{"compound": "Bi3SbSe6", "system": "neutral vacancy on the Bi sublattice (site 2 of 3) in a sheet, 20-atom cell", "method": "DFT (LDA)", "remark": "doubtful: the moment doesn't fit the electron count, so bands are partly filled on this k-mesh", "calculated maximum gap around the Fermi energy [eV]": 0.426, "calculated HOMO-LUMO gap [eV]": 0.000}
{"compound": "ordered Ge0.3Si0.7", "space_group": "Cm", "system": "Sn-for-Ge substitution (site 1 of 3), 1 in 9", "method": "PET-OMat-S (machine-learned potential)", "energy of substitution [eV]": 0.47}
{"compound": "(110)-oriented RhPtAl2 surface", "space_group": "P4/mmm", "system": "11.0 Å film", "method": "DFT-PBEsol", "remark": "doubtful: it includes the strain energy of another functional's geometry", "surface energy [J/m2]": 1.43}
{"compound": "ordered Cs0.5K1.5Se2.5S0.5", "space_group": "P1", "method": "DFT-PBE", "remark": "doubtful: it includes the strain energy of another functional's geometry", "CsK3Se6–CsK3S6 mixing energy (Cm endmembers as reference) [meV per atom]": 1.609}
{"compound": "Ca2Ir3O8", "space_group": "R-3m", "method": "DFT-PBEsol", "V/N [A^3/atom]": 12.9}
{"compound": "β-mercury sulfide", "method": "PET-OMAD-S (machine-learned potential)", "V/N [A^3/atom]": 25.3, "experiment": "volume = 25.05 Å³/atom (diffraction)"}
{"compound": "BiSbSTe2", "space_group": "R3m", "system": "N-for-S substitution, 1 in 7", "method": "MACE-MPA-0 (machine-learned potential)", "remark": "doubtful: it includes the strain energy of another functional's geometry", "energy of substitution [eV]": 2.83}
{"compound": "(11-20)-oriented Ga3P2Sb surface", "space_group": "P3m1", "system": "6.0 Å film", "method": "DFT (LDA)", "mean nearest-neighbor separation [Å]": 2.374, "geometric slab thickness excluding atomic radii [Å]": 4.914, "minimum interatomic distance [Å]": 2.302}